Simulation summary

SiGe3S4 (Cm, #8); r²SCAN+D3(BJ); average volume per atom: 23.5 A^3/atom
CsNaMg2As2 (P4mm, #99); MACE-MPA-0 (machine-learned potential); average volume per atom: 30.4 A^3/atom
FeCo2AlC (P4/mmm), -1% biaxial strain in the (100) plane; GGA-PBEsol; average volume per atom: 9.8 A^3/atom
SrMg2La (P4/mmm); r2SCAN meta-GGA; average volume per atom: 34.1 A^3/atom
Mg2Zn2STe3 (Pmm2), +2% uniaxial strain along [100]; OFR2; average volume per atom: 27.8 A^3/atom
BaCaIn2Al2Te8 (P422, #89), -3% equibiaxial strain in (001); PET-MAD-S 1.6 (machine-learned potential); average volume per atom: 34.1 A^3/atom
Ag4S3 (I4_1/amd, #141); MACE-MPA-0 (machine-learned potential); average volume per atom: 25.1 A^3/atom
SrBaZnN2 (I4mm, #107); HSE06 hybrid DFT; average volume per atom: 20.9 A^3/atom
Mg2Rh3In (Cmmm); HSE06 hybrid DFT; average volume per atom: 15.3 A^3/atom
MgPd2Ga (Fm-3m, #225); GGA-PBEsol; average volume per atom: 14.7 A^3/atom
TiAs2S6 (R3, #146); r²SCAN+D3(BJ); average volume per atom: 23.6 A^3/atom
AuGaSe2 (P4_2/m, #84); GGA-PBEsol; average volume per atom: 29.1 A^3/atom
CdPbSe2 (P4/mmm, #123); HSE06 hybrid DFT; average volume per atom: 26.3 A^3/atom
GePb2Si2C4Sn (P1), +0.5% uniaxial strain along [001]; GGA-PBEsol; average volume per atom: 16.1 A^3/atom
Cs3Rb3Cl2Br4 (C2, #5); vdW-DF2; average volume per atom: 44.5 A^3/atom
Cs3AgO2 (Ibam); r2SCAN meta-GGA; average volume per atom: 29.3 A^3/atom
NbMoN (P4/nmm, #129), -2% equibiaxial strain in (001); HSE06 hybrid DFT; average volume per atom: 11.9 A^3/atom
ZrN (P-62m); DFT-LDA; average volume per atom: 12.7 A^3/atom; vs expt.: ZrN (Fm-3m): volume 11.99 Å³/atom (diffraction)
InAl3Sb2P2 (P3m1, #156); GGA-PBEsol; average volume per atom: 25.8 A^3/atom
MgY2Co2 (Immm, #71), pressurized to 1.5 GPa; PET-OMat-S (machine-learned potential); average volume per atom: 19.3 A^3/atom
Hf4Nb4InSn (Cmmm, #65); DFT-LDA; average volume per atom: 19.1 A^3/atom
Ga2PAs (P3m1, #156), +1% equibiaxial strain in (0001); vdW-DF2; average volume per atom: 24.9 A^3/atom
Hf2ZrTi3N6 (C2/m, #12); HSE06 hybrid DFT; average volume per atom: 10.5 A^3/atom
CaSnF6 (Fm-3m, #225); GGA-PBEsol; average volume per atom: 18.8 A^3/atom
YZr2 (R-3m, #166); HSE06 hybrid DFT; average volume per atom: 26.4 A^3/atom
Al6NP4As (P3m1, #156); GGA-PBEsol; average volume per atom: 19.1 A^3/atom
Ti6NbMoC4 (R3m, #160); SOGGA; average volume per atom: 12.8 A^3/atom
GaAsO4 (I-4); SevenNet-0 (machine-learned potential); average volume per atom: 16.9 A^3/atom; vs expt.: GaAsO4 (P3121): volume 13.61 Å³/atom (173 K, diffraction)
In3AlSb4 (R3m); GGA-PBEsol; average volume per atom: 33.2 A^3/atom
CdMgSSe (P-4m2, #115); PET-OMAD-S (machine-learned potential); average volume per atom: 25.3 A^3/atom
Ni3AgAu2In6 (R-3); HSE12; average volume per atom: 19.8 A^3/atom
K2Mg2SbP (P4mm, #99), periodic 1/1 multilayer; AM05; average volume per atom: 28.4 A^3/atom